DFT results

La4 P1 Pt1 Te2 [P2/m, No. 10] by r²SCAN+rVV10 → volume per atom 31 A^3/atom
Cu1 Nd2 O4 [Cmce, No. 64] by r²SCAN+U → volume per atom 13 A^3/atom [experiment: Cu1 Nd2 O4 (I4/mmm): volume 13.45 Å³/atom (20 K, diffraction)]
Mo1 Pd1 Ti2 [Fm-3m, No. 225] by r2SCAN → volume per atom 15 A^3/atom
Br2 Cu1 Ga1 I2 [C2, No. 5] by r²SCAN+rVV10 → volume per atom 32 A^3/atom